Compound  Symmetry  Case  Theory  Result  experiment
IrNbTaTi  F-43m, no. 216  -  DFT-r2SCAN  average DOS within approximately ±0.2 eV of the Fermi level 0.762 states/eV per atom; average electron speed at the Fermi level 3.619 10⁵ m/s; directionally averaged bare plasma frequency 4.997 eV; (ρλ)_avg over directions 9.820 10⁻¹⁶ Ω m²  -
InPS₄  I-4, no. 82  +1.5% [001] uniaxial strain  PET-OMat-S (machine-learned potential)  atomic volume 26 Å³/atom  unstrained InPS4 (I-4): volume = 23.87 Å³/atom (diffraction)